First-principles data

Q: What does PBEsol give for trigonal RhKCsF6 (P3m1) (shear strain of +1.5% between the [0001] and [1-100] directions)?
A: The computed Eg is 0.00 eV.

Task: estimate the WC result for Cs2PtI6 (Fm-3m) (+1.5% biaxial strain in the (111) plane).
Answer: computed Eg 0.57 eV
In the lab, unstrained Cs2PtI6 (Fm-3m) shows an optical gap of 1.3 eV (powder, UV-vis-NIR with integrating sphere).

Q: What does SCAN give for orthorhombic Sn4InMg3 (Pmmm)?
A: The computed Eg is 0.00 eV.

Q: What does DD-r2SCANH give for Ba2CdB2O6 (R-3m)?
A: The computed Eg is 6.35 eV.

Task: estimate the LC-ωPBE result for monoclinic Cd3PbS4 (Pm) (under biaxial strain of +2.25% in the (001) plane).
Answer: computed Eg 6.18 eV

Q: What does HSE06 give for tetragonal Ca2Sr2Sb2S (I4/mmm)?
A: The computed Eg is 1.39 eV.

Task: estimate the HSE06 result for monoclinic ZrHgCu2S2Te2 (C2) (uniaxial strain ∥ [001]: -0.75%).
Answer: computed Eg 1.01 eV

Q: What does r2SCAN give for orthorhombic zirconium pentatelluride (Cmcm)?
A: The computed Eg is 0.00 eV.
As measured, ZrTe5 (Cmcm) has an optical gap of 0.07 eV (single crystal, sample B, sample-dependent absorption onset, optical conductivity).